With r2SCAN meta-GGA, we obtain for P2-sodium cobalt oxide in P6₃/mmc a bulk modulus K of 159 GPa.

Calculations on β-K2SO4-type dibarium silicate with an estimate of Ce³⁺'s light (PBEsol ΔSCF and a learned potential's force constants) yield an estimated ΔE_Stokes(Ce³⁺) of 0.45 eV and a predicted full width at half maximum of each of the two Ce³⁺ emission sub-bands at room temperature of 266 meV.

With r2SCAN meta-GGA, we obtain for cubic MgHf₃N₄ in Pm3̄m a surface energy γ of the lowest-energy face in its most stable termination at the nitrogen-rich limit of 1.51 J/m^2 and a work function Φ for the most stable facet and termination at the N-rich limit of 2.18 eV.

With RPBE, we obtain for the (110) surface of Co2FeAl in Fm-3m a workfunction of 4.6 eV.

Calculations on tetragonal Ca₂TiO₄ in I4/mmm with r2SCAN meta-GGA yield a bulk modulus K of 155 GPa.

Calculations on Ca2AlF7 in Pnma with r2SCAN meta-GGA yield a formation energy from the elements of -4.1 eV/atom.

With HSE06 hybrid DFT, we obtain for cubic Ca₆ZrO₈ in Fm3̄m a computed band gap of 5.8 eV.

With a search for hops corrected in HSE06 (with a learned potential, which alone relaxed some or all structures), we obtain for orthorhombic NaHoGeO₄ in Pnma (ion: H, by: interstitial, directions: 1) a hydrogen interstitial migration energy along the most favorable pathway (HSE06) of 0.37 eV.